First-principles data

ScTiSnN (P-3m1) | r²SCAN (remark: metallic, and in good metals electrons carry most of the heat) | electronic thermal conductivity by Wiedemann Franz at 300 K 31 W/(m K) | bulk over shear modulus 1.53 | longitudinal sound speed 6.42 km/s | transverse sound speed 3.79 km/s | mean sound speed 4.20 km/s | Debye temperature 500 K | minimum lattice thermal conductivity 1.2 W/(m K)
Zr5Sn2Si2 (Cmce, #64) | r²SCAN | field gradient Vzz (Sn) 15.9 ×10²¹ V/m² | field gradient's asymmetry (Sn) 0.40 | field gradient Vzz (Si) 2.45 ×10²¹ V/m² | field gradient's asymmetry (Si) 0.21
C8H9N3O2S2 (P-1) | r2SCAN+rVV10 | elastic constant (C45) 1.4 GPa | elastic constant (C46) 3.5 GPa | elastic constant (C56) 1.9 GPa
TaV5W4 (P4/mmm, #123) | r²SCAN | volume 14.7 Å³/atom
SrMn(CO3)2 (R-3, #148) | r2SCAN+U | distance to the next valence band of its spin 0.00 eV
Na2MgUSe4 (P2/m) | r2SCAN+rVV10 | formation energy -1.50 eV/atom
GaSe (P-6m2, #187) | r2SCAN+rVV10 | gap slope with pressure -64.3 meV/GPa | theoretical gap slope with log volume 1.68 eV | theoretical least direct gap slope with log volume 1.57 eV | hydrostatic bulk modulus 26.1 GPa; vs expt.: pressure slope of the gap -115 meV/GPa (ε, single crystal, 300 K, indirect gap, optical absorption), bulk modulus 35.5 GPa (synchrotron X-ray diffraction in a diamond anvil cell)
CaCrF4 (I4/mcm, #140) | r2SCAN+U | electrons per atom (filled shells, Cr 3d) 4.3 | band centre from the valence band top (filled shells, Cr 3d) -1.18 eV | electrons per atom (filled shells, F 2p) 5.7 | band centre from the valence band top (filled shells, F 2p) -5.39 eV
Tl2NiI6 (C2/m, #12) | HSE | theoretical band gap 0.00 eV
Ba2SrZn3 (P4/mmm, #123) | r²SCAN | states at the Fermi level 0.68 per eV per atom
Mg5GaSn (P4/mmm, #123) | r²SCAN | volume 22.0 Å³/atom
Ta2V3Mn (R-3m, #166) | r²SCAN | interband ε2 (0.5 eV) 22 | interband ε2 (0.75 eV) 27 | interband ε2 (1 eV) 34 | interband ε2 (1.25 eV) 36 | interband ε2 (1.5 eV) 43 | interband ε2 (2 eV) 43